In₆AlP₅As₂ [No. 160] by PET-OMat-S (machine-learned potential) -> elastic stiffness coefficient c44 26.82 GPa, VRH Poisson's ratio 0.275, calculated Vickers hardness (empirical relation) 4.594 GPa, speed of sound (longitudinal, polycrystalline) 4.629 km/s, aggregate shear-wave velocity V_S 2.579 km/s, Θ_D (elastic) 286.9 K
CuCdO₂ [No. 156] by MACE-MPA-0 (machine-learned potential) -> elastic stiffness coefficient c44 8.94 GPa, VRH Poisson's ratio 0.428, speed of sound (longitudinal, polycrystalline) 4.372 km/s, aggregate shear-wave velocity V_S 1.553 km/s, Θ_D (elastic) 216.9 K
Zn₂HfGeO₆ [No. 146] by SevenNet-l3i5 (machine-learned potential) -> elastic stiffness coefficient c44 80.18 GPa
AgBiF₄ [No. 166] by PET-MAD-S 1.6+D3(BJ) (machine-learned potential) -> elastic stiffness coefficient c44 19.38 GPa, VRH Poisson's ratio 0.339, speed of sound (longitudinal, polycrystalline) 3.869 km/s, aggregate shear-wave velocity V_S 1.909 km/s, Θ_D (elastic) 256.8 K
NbMo [No. 221] by GGA-PBEsol -> elastic stiffness coefficient c44 69.51 GPa, VRH Poisson's ratio 0.332, speed of sound (longitudinal, polycrystalline) 6.099 km/s, aggregate shear-wave velocity V_S 3.061 km/s, Θ_D (elastic) 402.1 K; vs experimental value: Nb0.5Mo0.5 (alloy, bcc, Im-3m): Debye temperature 380 K (calorimetric)
K2NiF4-type Sr₂ZrO₄, at 4 GPa by PET-OMat-S (machine-learned potential) -> elastic stiffness coefficient c44 63.56 GPa, VRH Poisson's ratio 0.272, speed of sound (longitudinal, polycrystalline) 6.732 km/s, aggregate shear-wave velocity V_S 3.766 km/s, Θ_D (elastic) 502.8 K
AlB2P2Sb [P3m1], on the lattice of AlB2P2As by GGA-PBE -> elastic stiffness coefficient c44 55.98 GPa, VRH Poisson's ratio 0.302, speed of sound (longitudinal, polycrystalline) 7.501 km/s, aggregate shear-wave velocity V_S 3.996 km/s, Θ_D (elastic) 534.4 K
cubic perovskite cesium lead bromide by GGA-PBEsol -> elastic stiffness coefficient c44 4.03 GPa, VRH Poisson's ratio 0.321, speed of sound (longitudinal, polycrystalline) 2.631 km/s, aggregate shear-wave velocity V_S 1.352 km/s, Θ_D (elastic) 131.4 K; vs experimental value: C44 2.45 GPa (at 420 K, by inelastic neutron scattering, on a single crystal)
MoSiC2 [P63mc] by SevenNet-l3i5 (machine-learned potential) -> elastic stiffness coefficient c44 29.43 GPa
AuNiS₂ [No. 166] by PET-OMat-S (machine-learned potential) -> elastic stiffness coefficient c44 15.03 GPa, maximum zone-centre vibrational frequency of the computational cell 405.7 1/cm, VRH Poisson's ratio 0.359, speed of sound (longitudinal, polycrystalline) 4.041 km/s, aggregate shear-wave velocity V_S 1.894 km/s, Θ_D (elastic) 243.4 K
Ga4PAs2Sb [P3m1] by GFN1-xTB (tight binding) -> elastic stiffness coefficient c44 22.07 GPa, VRH Poisson's ratio 0.303, calculated Vickers hardness (empirical relation) 4.032 GPa, speed of sound (longitudinal, polycrystalline) 4.404 km/s, aggregate shear-wave velocity V_S 2.342 km/s, Θ_D (elastic) 267.2 K
FeNi₂ [No. 139] by PET-OMat-S (machine-learned potential) -> elastic stiffness coefficient c44 121.4 GPa, VRH Poisson's ratio 0.282, speed of sound (longitudinal, polycrystalline) 5.628 km/s, aggregate shear-wave velocity V_S 3.099 km/s, Θ_D (elastic) 461.9 K